(010)-oriented orthorhombic Sc3NiZn2 surface [Cmmm], film thickness 13.7 Å by HISS (remark: doubtful: it includes the strain energy of another functional's geometry) -> surface energy γ 1.48 J m-2
orthorhombic Sr5Ga2Sn [Fmmm], neutral vacant Ga site (Va_Ga), 32 atoms per supercell, pure elements as reference by r2SCAN -> formation energy E_f 1.41 eV
orthorhombic TiMo3S8 [Pmm2], neutral O interstitial (O_i), cell size N_atoms = 24 by HSE06+D3(BJ) -> electronic density of states near the Fermi level (within about 0.4 eV) 0.143 states/eV per atom
MgSc3In2, film, in (10-10) orientation,, parent-cubic {211} orientation, thickness of about 9 Å, with replacement of the outermost indium by aluminum by HSE06 -> vacuum work function 3.66 eV
Ru5CoAl6 [P4/mmm], neutral Ru vacancy (site 1 of 3), 24-atom cell, from the pure elements by r²SCAN+SOC -> formation energy E_f 1.47 eV
tetragonal YPdGa2Al4 [P4/mmm] by MGGAC -> electronic density of states near the Fermi level (within about 0.4 eV) 0.209 states/eV per atom
(11-20)-oriented hexagonal NaBeP surface [P-6m2], film thickness 3.7 Å by MACE-MPA-0 (machine-learned potential) -> surface energy γ 0.92 J m-2
Nb3W5 [Im-3m], neutral C interstitial, 32-atom cell by HSEsol -> electronic density of states near the Fermi level (within about 0.4 eV) 0.386 states/eV per atom
W3Mo2Ni [Amm2], (010) surface, 4.8 Å film by PBEsol -> surface energy γ 3.47 J m-2
rhombohedral La2CoMnO6 by r2SCAN -> ΔHf -2.81 eV atom⁻¹
tetragonal Sc4CoNi3 [P4/mmm] by PBEsol (remark: without LO-TO splitting) -> top zone-centre optical mode 305 1/cm
cubic HfZrMoIr [F-43m], neutral Hf on the Ir site (Hf_Ir), cell size N_atoms = 32 by TASK -> electronic density of states near the Fermi level (within about 0.4 eV) 0.561 states/eV per atom
(110)-oriented tetragonal Cs4CrTe4 surface [I-42m], film thickness 5.3 Å by BEEF-vdW -> largest atomic spin magnetic moment 2.469 μ_B
HfCrRuAl [F-43m] by PBEsol -> ΔHf -0.39 eV atom⁻¹
Sr6TeSe2I6 [C2/m] by MACE-MPA-0+D3(BJ) (machine-learned potential) -> bulk elastic modulus 22 GPa
tetragonal TiTaRu2Al4 [P4mm] by PBEsol -> mean atomic volume 15.5 Å³/atom
RaMnSbF [P4/nmm] by HSE03 (remark: not the ground state) -> electronic density of states near the Fermi level (within about 0.2 eV) 0.179 states/eV per atom, spin polarization ratio near the Fermi energy -57.07 %, largest atomic spin magnetic moment 4.472 μ_B
Rb2K2BeAs2 [R-3m] by PBEsol -> bulk elastic modulus 16 GPa
NiGe4 [P4/nbm], (101) surface, 3.8 Å film by HSE06 (remark: doubtful: it includes the strain energy of another functional's geometry) -> surface energy γ 0.59 J m-2
Au7In6Sb2 [P-3m1], (10-10) surface, 7.9 Å film by r2SCAN -> electronic density of states near the Fermi level (within about 0.2 eV) 0.294 states/eV per atom
orthorhombic CoPdNi4 [Cmmm] by EAM (force field) -> bulk elastic modulus 169 GPa
NiAs-type AlAs, substitutional Ta impurity at the Al site (Ta_Al), substituted fraction x = 1/18 by HSE12 -> electronic density of states near the Fermi level (within about 0.4 eV) 0.155 states/eV per atom
Lu5Sc3C6 [P1] by r²SCAN-L (remark: doubtful: it includes the strain energy of another functional's geometry) -> mixing energy relative to Sc4C3 and Lu4C3 in the I-43d structure 10.71 meV atom⁻¹
triclinic CaAl3Ge [P1] by HSE06 -> electronic density of states near the Fermi level (within about 0.4 eV) 0.350 states/eV per atom
tetragonal Y2Co3ZnGe4 [P-4m2], neutral Zn on the Y site (Zn_Y), 30 atoms per supercell, pure elements as reference by r2SCAN -> formation energy E_f 4.03 eV
(100)-oriented tetragonal MoPt8 surface [I4/mmm], film thickness 8.3 Å by PBEsol -> electronic density of states near the Fermi level (within about 0.2 eV) 1.105 states/eV per atom
(110)-oriented orthorhombic Mg4La2AuAg surface [Amm2], film thickness 8.0 Å by PBEsol -> surface energy γ 1.17 J m-2
monoclinic Pb4Se3 [C2/m] by r2SCAN -> electronic density of states near the Fermi level (within about 0.4 eV) 0.365 states/eV per atom
ZrTe [P4/nmm] by r²SCAN+rVV10 -> mean atomic volume 25.3 Å³/atom [lab value: ZrTe (P-6m2): volume 23.63 Å³/atom (diffraction)]
chalcopyrite AgInS2 [I-42d], V substituting for Ag, 10% V by PBEsol (remark: doubtful: the moment doesn't fit the electron count, so bands are partly filled on this k-mesh) -> net spin magnetisation per cell 3.037 μ_B, largest atomic spin magnetic moment 2.200 μ_B
orthorhombic KGa3 [F222], neutral vacant K site (Va_K) (16-fold site), cell size N_atoms = 24 by PBEsol -> average outward breathing displacement of the defect's nearest neighbours -0.072 Å, greatest distance moved by any host atom 0.316 Å
(100)-oriented tetragonal SrTe2 surface [I4/mcm], film thickness 10.4 Å by WC -> theoretical bandgap 1.02 eV